PBE+U run on Fe₂SnBiO₆ (iron tin bismuth oxide) (R3) finished: largest atomic spin magnetic moment = 4.250 μB
BLYP+U run on manganese(II) sulfide (Cmc2₁), on the lattice of MnSe finished: largest atomic spin magnetic moment = 4.539 μB; vs observed: unstrained MnS (α, Fm-3m): ordered moment = 5 μB (for Mn, low temperature, neutron diffraction)
LAK run on GdYPt₂Bi₂ intermetallic (R3m) finished: largest atomic spin magnetic moment = 6.777 μB
PBEsol run on Bi2FeAlO6 (C2/m), at 4 GPa (remark: doubtful) finished: largest atomic spin magnetic moment = 2.192 μB
r2SCAN run on Cs3CuF5 (P4/mbm), +3% uniaxial strain along [110], other dimensions held finished: largest atomic spin magnetic moment = 0.708 μB, strain energy per atom = 1.642 meV atom⁻¹, σ_uniaxial (tensile > 0) = 1.121 GPa
WC run on O3-potassium chromium disulfide, spins ferromagnetic finished: largest atomic spin magnetic moment = 3.126 μB; vs observed: KCrS2 (R-3m): ordered moment = 3.04 μB (powder, for Cr, neutron diffraction)
PBE+U run on Gd₂Fe₁₇C (gadolinium iron carbide) (C2/m) finished: largest atomic spin magnetic moment = 7.070 μB
PBE run on Cr2O3 (R-3c), +1% biaxial strain in the (11-20) plane, other dimensions held finished: largest atomic spin magnetic moment = 2.842 μB; vs observed: unstrained Cr2O3 (R-3c): ordered moment = 2.48 μB (for Cr, spherical neutron polarimetry)
PBE run on HfV₃S₄O₄ (Cmmm) (remark: doubtful) finished: largest atomic spin magnetic moment = 1.226 μB
r2SCAN run on CaCoGeO4 (Pnma) finished: largest atomic spin magnetic moment = 2.700 μB
PBE+U run on spinel zinc cobaltite finished: largest atomic spin magnetic moment = 0.000 μB
PBEsol run on ferric chloride (Pm-3m), at 4 GPa finished: largest atomic spin magnetic moment = 3.459 μB; vs observed: FeCl3 (R-3) at ambient pressure: ordered moment = 4.3 μB (for Fe, 4.2 K, neutron diffraction)